First-principles data

PBEsol run on NiCoSi₂ (P4/mmm) finished: elastic constant C13 = 195.8 GPa, elastic constant C33 = 254.9 GPa, elastic constant C44 = 71.56 GPa, Poisson's ratio (Hill average) = 0.403, longitudinal speed of sound in a polycrystal = 6.388 km/s, transverse speed of sound in a polycrystal = 2.579 km/s
r2SCAN run on NbAl₂Ir (P4/mmm) finished: elastic constant C13 = 139.8 GPa, elastic constant C33 = 262.7 GPa, elastic constant C44 = 114.9 GPa, Drude plasma energy (mean over directions) = 5.500 eV, Drude plasma energy (in the basal plane) = 6.175 eV, Drude plasma energy (along c) = 3.807 eV
r2SCAN run on 4H hexagonal Ag finished: elastic constant C13 = 72.41 GPa, elastic constant C33 = 166.7 GPa, elastic constant C44 = 25.36 GPa, Poisson's ratio (Hill average) = 0.368, longitudinal speed of sound in a polycrystal = 3.717 km/s, transverse speed of sound in a polycrystal = 1.700 km/s [experiment: Ag (Fm-3m): Poisson's ratio 0.367 (293 K, isotropic aggregate), transverse speed of sound 1610 m/s (298 K); Ag (fcc): longitudinal speed of sound 3650 m/s, or 3.65 km/s (mode not stated in source)]
PBEsol run on ordered Ga₀.₅Al₀.₅Sb (P4̄m2) finished: elastic constant C13 = 39.21 GPa, elastic constant C33 = 81.19 GPa, elastic constant C44 = 38.26 GPa, Poisson's ratio (Hill average) = 0.261, Vickers hardness (empirical estimate) = 4.577 GPa, longitudinal speed of sound in a polycrystal = 4.372 km/s [experiment: Ga0.5Al0.5Sb (alloy, F-43m): Knoop hardness 335 kgf/mm², or 3.29 GPa (polycrystal)]
PBEsol run on TiNbCN (P4/mmm) finished: elastic constant C13 = 129.0 GPa, elastic constant C33 = 699.7 GPa, elastic constant C44 = 174.0 GPa, Poisson's ratio (Hill average) = 0.222, longitudinal speed of sound in a polycrystal = 9.323 km/s, transverse speed of sound in a polycrystal = 5.575 km/s [experiment: TiNbCN (alloy, Fm-3m): Poisson's ratio 0.22 (sound velocity)]
PBEsol run on WVN₂ (P6̄m2) finished: elastic constant C13 = 190.8 GPa, elastic constant C33 = 852.9 GPa, elastic constant C44 = 204.8 GPa, Drude plasma energy (mean over directions) = 5.422 eV, Drude plasma energy (in the basal plane) = 5.250 eV, Drude plasma energy (along c) = 5.751 eV
r2SCAN run on Mo₂CSi (P6̄m2) finished: elastic constant C13 = 185.8 GPa, elastic constant C33 = 536.8 GPa, elastic constant C44 = 206.6 GPa, Drude plasma energy (mean over directions) = 3.965 eV, Drude plasma energy (in the basal plane) = 3.475 eV, Drude plasma energy (along c) = 4.798 eV
PBEsol run on Mo₂AsN (P6̄m2) finished: elastic constant C13 = 203.5 GPa, elastic constant C33 = 527.9 GPa, elastic constant C44 = 149.1 GPa, Drude plasma energy (mean over directions) = 5.110 eV, Drude plasma energy (in the basal plane) = 4.371 eV, Drude plasma energy (along c) = 6.335 eV
PBEsol run on D022 TiAl₃ (I4/mmm) finished: elastic constant C13 = 48.68 GPa, elastic constant C33 = 228.1 GPa, elastic constant C44 = 98.38 GPa, Poisson's ratio (Hill average) = 0.175, longitudinal speed of sound in a polycrystal = 8.267 km/s, transverse speed of sound in a polycrystal = 5.187 km/s [experiment: C13 45.5 GPa (tetragonal, single crystal), C33 217.5 GPa (tetragonal, single crystal), C44 92 GPa (tetragonal, single crystal), Poisson's ratio 0.196 (ultrasonic pulse echo)]
PBEsol run on ordered AlSb₀.₂₅As₀.₇₅ (I4̄2m) finished: elastic constant C13 = 50.40 GPa, elastic constant C33 = 98.90 GPa, elastic constant C44 = 46.77 GPa, Poisson's ratio (Hill average) = 0.271, Vickers hardness (empirical estimate) = 5.454 GPa, longitudinal speed of sound in a polycrystal = 5.452 km/s
PBEsol run on BAlP₂ (P4̄m2) finished: elastic constant C13 = 74.32 GPa, elastic constant C33 = 238.0 GPa, elastic constant C44 = 87.59 GPa, Poisson's ratio (Hill average) = 0.235, Vickers hardness (empirical estimate) = 11.24 GPa, longitudinal speed of sound in a polycrystal = 9.029 km/s
LDA run on Pb2CdS3 (P-3m1) finished: elastic constant C13 = 59.29 GPa, elastic constant C33 = 102.3 GPa, elastic constant C44 = 38.02 GPa, Poisson's ratio (Hill average) = 0.328, longitudinal speed of sound in a polycrystal = 3.862 km/s, transverse speed of sound in a polycrystal = 1.953 km/s
PBEsol run on hexagonal close-packed Ti finished: elastic constant C13 = 82.25 GPa, elastic constant C33 = 197.9 GPa, elastic constant C44 = 41.41 GPa, Poisson's ratio (Hill average) = 0.332, longitudinal speed of sound in a polycrystal = 6.117 km/s, transverse speed of sound in a polycrystal = 3.068 km/s [experiment: C13 66 GPa (single crystal), C33 181 GPa (α (hcp), single crystal, 298 K), C44 47 GPa (hcp alpha, single crystal, ultrasonic), Poisson's ratio 0.319 (single crystal, Hill average of measured single-crystal constants), longitudinal speed of sound 6260 m/s (293 K), transverse speed of sound 3.039 km/s (hcp, polycrystal, textured rolled and annealed plate)]
PBEsol run on YAlN₂ (P3m1), -1% isotropic strain within the (0001) plane finished: elastic constant C13 = 114.7 GPa, elastic constant C33 = 225.7 GPa, elastic constant C44 = 27.38 GPa, energy relative to the unstrained cell = 1.560 meV/atom, mean in-plane stress, positive in tension = -1.758 GPa, Poisson's ratio (Hill average) = 0.369
PBEsol run on RhCuAl₂ (P4/mmm) finished: elastic constant C13 = 143.5 GPa, elastic constant C33 = 205.3 GPa, elastic constant C44 = 111.1 GPa, Drude plasma energy (mean over directions) = 6.015 eV, Drude plasma energy (in the basal plane) = 5.456 eV, Drude plasma energy (along c) = 7.001 eV
PBEsol run on HfSnC₂ (P4̄m2) finished: elastic constant C13 = 114.0 GPa, elastic constant C33 = 203.8 GPa, elastic constant C44 = 51.28 GPa, Poisson's ratio (Hill average) = 0.348, longitudinal speed of sound in a polycrystal = 4.992 km/s, transverse speed of sound in a polycrystal = 2.407 km/s